Calculated properties

Ba2InSbSe5 (Cmc21, orthorhombic), on the r2SCAN+rVV10 structure | r2SCAN0 | theoretical minimum vertical gap between the valence and conduction bands 2.88 eV
α-TeO2 (P41212, tetragonal) | B3LYP | theoretical minimum vertical gap between the valence and conduction bands 4.47 eV [observed: smallest direct gap 3.79 eV (alpha-TeO2 (paratellurite), powder, diffuse reflectance spectroscopy)]
β-UO3 (P21) | HSEsol | theoretical minimum vertical gap between the valence and conduction bands 3.37 eV [observed: band gap 2.17 eV (experimental value quoted from Idriss)]
Cs2In2(Te4O10)(TeO3)2 (P-1), on the r2SCAN structure | HISS | theoretical minimum vertical gap between the valence and conduction bands 4.98 eV